First-principles data

trigonal CoPt$_2$Cu$_2$ (P-3m1), on the lattice of CoNi2Cu2; v2-sregTM; magnetic moment per atom 0.38 μB/atom
rhombohedral CrTi$_5$MoN$_7$ (R3m); r²SCAN; magnetic moment per atom 0.17 μB/atom
tetragonal TaFe$_6$Ga (P4/mmm), -3% uniaxial strain along [001]; r²SCAN; magnetic moment per atom 1.53 μB/atom
NdGa2Sb (P4/mmm); GGA-PBEsol; magnetic moment per atom 0.84 μB/atom
scheelite-type SmAsO$_4$, +0.8% biaxial strain in the (001) plane; r²SCAN; magnetic moment per atom 0.83 μB/atom
L21 Co$_2$FeSi, +3% uniaxial strain along [111], other dimensions held; GGA-PBEsol; magnetic moment per atom 1.32 μB/atom [experiment: unstrained Co2FeSi (L2_1 Heusler, Fm-3m): saturation moment per atom 1.492 μB (5 K, SQUID magnetometry)]
rhombohedral NiO (R-3m); PBEsol+SOC; magnetic moment per atom 0.00 μB/atom
PbNiC2O6 (R-3m); LDA+U; magnetic moment per atom 0.20 μB/atom
tetragonal CoAg$_2$Cu$_2$ (I4/mmm), +2% biaxial strain in the (001) plane; mTASK; magnetic moment per atom 0.38 μB/atom
monoclinic Co$_2$Pt$_3$Pd$_2$ (C2/m), spins ferromagnetic; vdW-DF-C09; magnetic moment per atom 0.76 μB/atom
orthorhombic CoPt$_3$Ni$_4$ (Imm2), +1% biaxial strain in the (100) plane; HSE06; magnetic moment per atom 0.87 μB/atom
SrCuO2 (Cmcm), -2% uniaxial strain along [010]; r²SCAN+rVV10; magnetic moment per atom 0.25 μB/atom
hexagonal YCoGe (P6$_3$/mmc), on the lattice of UCoGe; PBEsol+SOC; magnetic moment per atom 0.00 μB/atom
tetragonal U$_2$Ir$_2$In (P4/mbm); r²SCAN; magnetic moment per atom 0.77 μB/atom
orthorhombic TiMnPdCd (Pmmm), -0.75% biaxial strain in the (010) plane; GGA-PBEsol (remark: doubtful); magnetic moment per atom 0.27 μB/atom
W2MnMgO8 (P2), parallel (FM) spin order; PBEsol+U (remark: doubtful: the cell isn't fully relaxed); magnetic moment per atom 0.42 μB/atom